Computed values

Formula & Symmetry & System & experiment & Method & Remark & Result \\
\hline
CsCl-type LiAg & Pm-3m & - & - & PET-OMAD-S (machine-learned potential) & - & shear modulus (VRH average) 14.49 GPa; E_Hill 39.49 GPa; C11 51.87 GPa; C12 46.01 GPa; C44 35.48 GPa; VRH Poisson's ratio 0.363 \\
LiOsO3 (lithium osmate) & R-3c & - & - & SevenNet-l3i5 (machine-learned potential) & - & shear modulus (VRH average) 71.92 GPa; E_Hill 188.0 GPa; C11 291.8 GPa; C12 124.6 GPa; C13 119.0 GPa; C33 189.8 GPa \\
Pb2HgSe3 & P-3m1 & - & - & LDA & doubtful: the cell is unstable against strain in DFT & shear modulus (VRH average) 11.58 GPa; E_Hill 32.77 GPa; C11 85.68 GPa; C12 57.28 GPa; C13 51.97 GPa; C33 83.47 GPa \\
CrFeNi2 & P4mm & - & - & MEAM (force field) & - & shear modulus (VRH average) 58.78 GPa; E_Hill 158.8 GPa; C11 299.9 GPa; C12 84.80 GPa; C13 149.7 GPa; C33 224.4 GPa \\
Al3PAs2 & C2221 & - & - & PET-OMat-S (machine-learned potential) & - & shear modulus (VRH average) 41.60 GPa; E_Hill 104.6 GPa; Γ-point frequency of the computational cell's topmost phonon branch 416.8 1/cm; E − E(I-4m2 ordering) -2.652 meV/atom \\
wurtzite germanium carbide & P63mc & input structure: wurtzite (B4) & - & PBEsol & - & shear modulus (VRH average) 153.5 GPa; E_Hill 361.0 GPa; relative total energy (P3m1 phase taken as zero) 2.40 meV/atom; VRH Poisson's ratio 0.176; empirically estimated Vickers hardness 23.17 GPa \\
PbTiO3 & Pm-3m & at 20 GPa & PbTiO3 (P4mm) at ambient pressure: Young's modulus = 81 GPa (298 K); PbTiO3 (cubic paraelectric, Pm-3m) at ambient pressure: C11 = 234 GPa (783 K), C44 = 62 GPa (783 K); PbTiO3 (phase not stated) at ambient pressure: Poisson's ratio = 0.2 (approximate, ceramic with PbTiO3 main phase) & CHGNet 0.3.0 (machine-learned potential) & - & shear modulus (VRH average) 84.75 GPa; E_Hill 229.0 GPa; C11 393.5 GPa; C12 187.8 GPa; C44 74.46 GPa; VRH Poisson's ratio 0.351 \\
MoHg6 & Fm-3m & - & - & PET-OMat-S (machine-learned potential) & - & shear modulus (VRH average) 26.65 GPa; E_Hill 71.50 GPa; C11 102.1 GPa; C12 61.86 GPa; C44 32.18 GPa \\
PbSnO3 & Pm-3m & on the lattice of BaSnO3 & - & PBE & - & shear modulus (VRH average) 69.93 GPa; E_Hill 174.7 GPa; C11 208.7 GPa; C12 69.60 GPa; C44 70.19 GPa \\
ordered Si0.625Ge0.375 & P-43m & - & - & SevenNet-0 (machine-learned potential) & - & shear modulus (VRH average) 35.93 GPa; E_Hill 93.51 GPa; C11 119.9 GPa; C12 57.69 GPa; C44 39.57 GPa; VRH Poisson's ratio 0.301 \\
ordered Ga0.5Al0.5Sb0.25As0.75 & Amm2 & - & - & PET-MAD-S 1.6+D3(BJ) (machine-learned potential) & - & shear modulus (VRH average) 36.61 GPa; E_Hill 92.44 GPa \\
ordered GeS1.75Se0.25 & R3m & - & - & PET-MAD-S 1.6 (machine-learned potential) & - & shear modulus (VRH average) 31.57 GPa; E_Hill 80.11 GPa; C11 107.7 GPa; C12 34.80 GPa; C13 28.26 GPa; C33 121.7 GPa \\
Cd2HgS2Se & P3m1 & - & - & PBE & - & shear modulus (VRH average) 15.74 GPa; E_Hill 42.67 GPa; C11 75.55 GPa; C12 38.56 GPa; C13 33.52 GPa; C33 80.71 GPa \\
TaMoC2 & P4/mmm & - & - & PET-MAD-S 1.6 (machine-learned potential) & - & shear modulus (VRH average) 120.9 GPa; E_Hill 317.6 GPa; C11 428.0 GPa; C12 309.4 GPa; C13 113.9 GPa; C33 622.1 GPa \\
wurtzite cadmium selenide & - & - & shear modulus = 15 GPa (polycrystal, 298 K), Young's modulus = 50 GPa, C11 = 74.9 GPa (single crystal, 298 K), C12 = 46.1 GPa (wurtzite), C13 = 38.9 GPa, C33 = 84.3 GPa & PET-OMat-S (machine-learned potential) & - & shear modulus (VRH average) 15.83 GPa; E_Hill 42.53 GPa; C11 67.69 GPa; C12 37.59 GPa; C13 30.33 GPa; C33 74.56 GPa \\
Sn (tin) & Fd-3m & under 8 GPa pressure & Sn (Fd-3m) at ambient pressure: C11 = 70 GPa (inelastic neutron scattering data); Sn (I41/amd) at ambient pressure: shear modulus = 18.4 GPa (cast); Sn (gray tin, Fd-3m) at ambient pressure: C12 = 29.3 GPa (300 K), C44 = 36.2 GPa (300 K); Sn (tetragonal (white tin), I41/amd) at ambient pressure: Young's modulus = 53 GPa & GFN1-xTB (tight binding) & - & shear modulus (VRH average) 9.09 GPa; E_Hill 26.41 GPa; C11 102.2 GPa; C12 87.40 GPa; C44 10.43 GPa \\